LDA gives YGaAl2N4 [C2/m] (cell parameters taken from YScAl2N4) a hole effective mass (harmonic mean over directions) of 0.421 m_e.
PBEsol predicts that BaGa2As2 [P21/c] (-4.5% biaxial strain in the (010) plane, other dimensions held) has an average in-plane stress (σxx + σyy)/2 (tensile > 0) of -6.139 GPa.
PBEsol predicts that CuAlTi2O6 [R3] (-0.75% biaxial strain parallel to (0001)) has a volume per atom of 9.6 Å^3/atom.
rVV10 gives α-GeS (remark: doubtful) a hole effective mass (harmonic mean over directions) of 0.511 m_e. Measurements on GeS (Pnma) find a hole mass of 1.59 m_e (orthorhombic layered, along b, 77 K, ARPES).
MACE-MPA-0+D3(BJ) (machine-learned potential) predicts that Sr3ZrTi2O9 [P-3m1] has a volume per atom of 12.8 Å^3/atom.
MACE-MPA-0 (machine-learned potential) predicts that Fe7Ni [P-6m2] (remark: without LO-TO splitting) has a maximum zone-center phonon frequency (no LO-TO splitting) of 206 cm⁻¹.
PBEsol predicts that ordered Cs1.5Rb0.5LiInBr6 [R3m] has a volume per atom of 31.8 Å^3/atom.
MS2 predicts that an ultrathin sheet of CrCl3 (biaxial strain ε∥ = -1.5%) has an ionisation energy of 7.22 eV.
MS2 predicts that ordered AgTa0.5Nb0.5O3 [R-3] has a volume per atom of 12.2 Å^3/atom.
PBEsol gives ordered GeS0.5Te0.5 [Cm] (+2% biaxial strain parallel to (001)) (remark: doubtful: the gap is so narrow that the bands may be inverted) an average electron effective mass of 0.14 m_e.
PBE0@PBE gives bayerite H3AlO3 [P2_1/c] (-2% biaxial strain parallel to (100)) a computed smallest direct gap of 8.428 eV.
RPBE predicts that PdSb [P6_3/mmc] (initial structure: wurtzite) has a formation energy per atom of -0.17 eV atom⁻¹.
LAK gives osbornite (TiN) (+1% biaxial strain parallel to (110)) a DOS within ~0.2 eV of EF of 0.401 states/eV per atom and a Fermi velocity averaged over the Fermi surface of 7.415 10⁵ m/s.
HSE06@PBE gives CdBr2 [P-3m1] a computed smallest direct gap of 3.890 eV. In the lab, CdBr2 (R-3m) shows a band gap of 4.5 eV.
PET-OMat-S (machine-learned potential) gives SrSnO3 [Pm-3m] (cell parameters taken from SrTiO3) a lowest optical phonon frequency at Γ (imaginary shown as negative) of 127.4 cm⁻¹.
BKS (force field) predicts that rutile-type SiO2 has a ΔE (vs. P6322 phase) of -134.0 meV atom⁻¹.
PBE+U gives Mg7Mn5O12 [P3m1] a volume per atom of 10.4 Å^3/atom.
r2SCAN predicts that Li2FeGe2O6 [Fdd2] has a highest spin magnetic moment among all atomic sites of 3.590 μB.
LDA predicts that ordered Sn0.5Ge0.5O2 [Cmmm] (remark: without LO-TO splitting) has a maximum zone-center phonon frequency (no LO-TO splitting) of 788 cm⁻¹.
PBEsol predicts that double perovskite La2CrFeO6 [R-3] (-1.5% uniaxial strain along [1-100]) has a net magnetic moment μ of 0.20 μB per atom.
PBE+U gives Li3Co3RuO8 [R-3m] a formation energy per atom of -1.63 eV atom⁻¹.
PBEsol+D3(BJ) predicts that PI3 [R-3] has a computed smallest direct gap of 2.092 eV.
r2SCAN+rVV10 predicts that wurtzite InN has a volume per atom of 15.5 Å^3/atom. Experimentally, it has a volume of 15.39 Å³/atom (diffraction).
PBE gives MoN [P6_3/mmc] (+3% biaxial strain parallel to (0001)) a DOS within ~0.2 eV of EF of 0.432 states/eV per atom, an E(ε) − E(0) of 35.39 meV atom⁻¹ and an average in-plane stress (σxx + σyy)/2 (tensile > 0) of 18.00 GPa.
PBEsol gives CdZnSnO4 [Imma] (under uniaxial strain of -4.5% in the [100] direction, other dimensions fixed) (remark: doubtful) an E(ε) − E(0) of 16.12 meV atom⁻¹.
PBEsol gives CuF2 [P4_2/mnm] (+2.4% biaxial strain parallel to (001)) a lattice constant a of 4.772 angstrom, a unit-cell edge length c of 3.016 angstrom, a ρ_calc of 4.910 g/cm³, a mean distance to the closest neighbouring atom of 1.985 angstrom, a minimum distance from F to its nearest neighbors of 1.985 angstrom and a distance from F to its farthest first-shell neighbor of 2.084 angstrom. When unstrained CuF2 (P21/c) is measured, the density is 4.85 g/cm³.
PBEsol gives V2CrTa3C6 [C2/m] ((100) biaxial strain, ε∥ = +2.4%, ε⊥ = 0) a net magnetic moment μ of 0.13 μB per atom.
PET-OMAD-S (machine-learned potential) predicts that Ta2MoLi [Fm-3m] has a formation energy per atom of 0.18 eV atom⁻¹.
r2SCAN gives YLu2ScO6 [R3] (+1% biaxial strain in the (11-20) plane, other dimensions held) a computed smallest direct gap of 4.707 eV.
PBE predicts that ZrMn6Al3As3 [P-6m2] has a net magnetic moment μ of 0.87 μB per atom.
PBE predicts that A15 Nb3Os [Pm-3n] (+1% uniaxial strain along [001]) has a volume per atom of 17.2 Å^3/atom. When unstrained Nb3Os (Pm-3n) is measured, the volume is 16.93 Å³/atom (diffraction).
LDA predicts that a sheet of HfSSe (+0.8% uniaxial strain along a shortest lattice vector) has a resulting in-plane strain in the transverse direction of -0.146 %.